Computed values

| Crystal | Symmetry | System | experimental value | Method | Result |
|---|---|---|---|---|---|
| BaSc2ZrO6 | P4/mmm | - | - | PBE0 | computed band gap 3.22 eV |
| hexagonal CSn | P6_3mc, hexagonal | under an applied pressure of 16 GPa | - | PBE+D3(BJ) | computed band gap 1.62 eV |
| hexagonal CdFMgN | P-6m2, hexagonal | under an applied pressure of 5 GPa | - | DFT (PBEsol) | density 5.072 g/cm³; mean distance to the nearest neighbour 2.168 Å; mean distance from the Mg site to its first shell of neighbours 2.168 Å |
| hexagonal InPbSi | P6_3/mmc, hexagonal | under an applied pressure of 1 GPa | - | DFT (r2SCAN) | volume 24.2 Å³ per atom |
| Ga5BP6 | P3m1 | - | - | DFT (PBEsol) | density 4.045 g/cm³; mean distance to the nearest neighbour 2.250 Å; lattice constant a 3.744 Å; lattice constant c 18.44 Å; mean distance from the B site to its 4 nearest neighbours 2.169 Å |
| tetragonal HfNbO6Pb2 | P4/mmm, tetragonal | - | - | SevenNet-l3i5 (machine-learned potential) | volume 14.2 Å³ per atom |
| MoO2 | Fm-3m | - | - | DFT (r2SCAN) | net magnetic moment 0.67 μB per atom |
| InGaO3 | R3m | - | InGaO3 (P63/mmc): volume 11.42 Å³/atom (diffraction) | DFT (PBE) | volume 12.4 Å³ per atom |
| monoclinic AsBaClMn | Cm, monoclinic | under biaxial strain of +3.6% in the (001) plane | - | rev-vdW-DF2 | longest distance from As to its first shell of neighbours 2.689 Å; strain normal to the (001) plane -3.046 % |
| hexagonal Ge3Lu2Sc2 | P-6m2, hexagonal | under an applied pressure of 6 GPa | - | DFT (PBEsol) | density of states within about 0.2 eV of the Fermi level 0.809 states/eV per atom |
| cubic AlMn2Nb | Fm-3m, cubic | under biaxial strain of +1% in the (001) plane | - | DFT (PBE) | density of states within about 0.2 eV of the Fermi level 0.766 states/eV per atom; mean Fermi velocity 2.258 10⁵ m/s; spin polarisation near the Fermi level -97.52 %; largest spin moment on one atom 1.188 μB; energy relative to the unstrained cell 2.370 meV/atom; mean in-plane stress, positive in tension 2.979 GPa |
| WMoN2 | P3m1 | - | - | MACE-MPA-0 (machine-learned potential) | formation energy -0.19 eV per atom |
| hexagonal GaN | P6_3/mmc, hexagonal | under an applied pressure of 3 GPa | GaN (2H, P63mc) at ambient pressure: band gap 3.4 eV | HSE06@PBE | computed smallest direct gap 2.755 eV |
| tetragonal Ca2MoNiSb4 | P-4m2, tetragonal | under an applied pressure of 6 GPa | - | DFT (PBE) | density of states within about 0.2 eV of the Fermi level 0.478 states/eV per atom |
| tetragonal CdTe3Zn2 | I-4m2, tetragonal | - | - | DFT (PBEsol) | volume 29.9 Å³ per atom |
| rhombohedral AlAsInP | R3m, rhombohedral | - | - | DFT (r2SCAN) | hole mass (harmonic mean over directions) 0.219 m_e |